Compound  Symmetry  Case  Method  Remark  Result  expt.
Ta5VC3  P3m1  -  MACE-MPA-0 (machine-learned potential)  -  formation energy -0.61 eV/atom  -
cubic cerium dioxide  -  -2.4% biaxial strain in the (001) plane  PET-OMat-S (machine-learned potential)  -  mean lattice thermal conductivity at 300 K 17.17 W/(m K); lattice thermal conductivity across the c axis at 300 K 17.00 W/(m K); lattice thermal conductivity along the c axis at 300 K 17.52 W/(m K); mean lattice thermal conductivity at 300 K with a single isotope of each element 17.20 W/(m K)  unstrained CeO2 (Fm-3m): thermal conductivity = 12 W/(m K) (ceramic, 300 K), thermal conductivity = 11.5 W/(m K) (ceramic, 311 K, bulk density 6.20 g/cm3, not fully dense), thermal conductivity = 12.1 W/(m K) (ceramic, 99+% pure, density 7.0 g/cm3)
Ag2Ga2SSe3  R3m  -  optB86b-vdW  -  density of states within about 0.2 eV of the Fermi level 0.647 states/eV per atom  -
CaNi4O8  No. 166  -  PBEsol  without LO-TO splitting  highest zone-center phonon frequency 608 cm-1  -
Ta4GeC2P  No. 187  -  PBEsol  -  formation energy -0.72 eV/atom  -
Nb8Ni3Ru  No. 12  -1% biaxial strain in the (001) plane  HSE06  -  density of states within about 0.4 eV of the Fermi level 0.734 states/eV per atom; energy relative to the unstrained cell 2.766 meV/atom; mean in-plane stress, positive in tension -2.822 GPa  -
Sr3AsIBr2  No. 123  -  HSE06  -  volume 36.9 Å³/atom  -
Al2B3N5  Imm2  -1% biaxial strain in the (001) plane  PBEsol  -  theoretical smallest direct gap 3.119 eV  -
double perovskite Sr2ZnMoO6  No. 87  -  HSE06  -  formation energy -2.38 eV/atom  -
Ga3AlAsSb3  No. 25  -1.2% biaxial strain in the (100) plane  PBEsol  -  lowest optical phonon at the zone centre (negative if imaginary) 48.44 cm⁻¹  -
CoIrGe2  No. 26  -  PBEsol  -  bulk modulus 188 GPa  -
SrMgZnGa2  No. 119  +1.5% biaxial strain in the (110) plane  r2SCAN  -  strain normal to the (110) plane -0.885 %  -
CsKNaSb  P-3m1  -4.5% uniaxial strain along [11-20]  HSE06  -  theoretical band gap 0.89 eV  -
GaAl2B2Sb5  No. 160  -1.5% uniaxial strain along [0001]  r2SCAN  without LO-TO splitting  highest zone-center phonon frequency 584 cm-1  -
hcp ruthenium metal  -  +3% uniaxial strain along [0001]  EAM (force field)  -  lowest optical phonon at the zone centre (negative if imaginary) 186.6 cm⁻¹  -
Y2SSe2  C2/m  -  PBEsol  -  transverse speed of sound in a polycrystal 2.587 km/s; elastic Debye temperature 285.5 K  -
CsRb2InCl6  No. 146  -  r2SCAN  -  volume 36.4 Å³/atom  -
CdAg2TiS4  I-4  -  PBEsol  -  hole mass (harmonic mean over directions) 0.865 m_e; shear modulus (Hill average) 11.82 GPa; Young's modulus (Hill average) 33.48 GPa; elastic constant C11 79.55 GPa; elastic constant C12 61.05 GPa  -
SrPbSO6  P312  -  HISS+SOC  -  theoretical smallest direct gap 4.366 eV  -
Ti3VC2P2  P3m1  -  PBEsol  -  bulk modulus 210 GPa  -
SrLi2GeS2Se2  No. 5  +1% biaxial strain in the (001) plane  r2SCAN  -  energy relative to the unstrained cell 1.202 meV/atom; mean in-plane stress, positive in tension 0.838 GPa  -
GeSi2C3  Cm  -1% biaxial strain in the (001) plane  vdW-DF2  -  theoretical smallest direct gap 2.209 eV  -
CdSiO3 (cadmium metasilicate)  No. 72  -  HSE06  -  theoretical smallest direct gap 4.472 eV  CdSiO3 (P21/c): band gap = 5.1 eV (powder, 10 K, synchrotron UV-VUV luminescence excitation edge)
Cs2SrPbBi2  P-4m2  -  HSE06  -  bulk modulus 15 GPa  -